Simulation summary

Sc3Ga5O12 (space group Ia-3d); HSE06+D3; computed least direct gap 5.58 eV; computed band gap with spin-orbit coupling 5.58 eV; density 5.38 g/cm³; energy above competing phases 54 meV/atom
BaZnCl4 (space group Pbcn), (021) surface; r2SCAN+rVV10; surface energy 0.4 J/m²
Mn6Co6Ga3Ge (space group R-3m), (11-20) surface; r2SCAN meta-GGA; work function 4.6 eV
Al5Sb3Te3 (space group Pmm2); Meep, on r2SCAN with the gap of HSE06; efficiency of a flat lens's zone at 365 nm 11.5 %
Ti3C2P (space group P63/mmc); linear response in r2SCAN; electron-phonon coupling λ 0.37
Mg3Pd4Bi (space group Im-3m); r2SCAN+rVV10; shear modulus 32 GPa; Young's modulus 86 GPa
Mg2ZnP2 (space group P3m1); r2SCAN meta-GGA; shear modulus 34 GPa; Young's modulus 89 GPa
NdInO3 perovskite; HSE06 hybrid DFT (remark: 4f levels left out); computed band gap 4.2 eV; vs measured: optical gap 4.13 eV (powder, diffuse reflectance)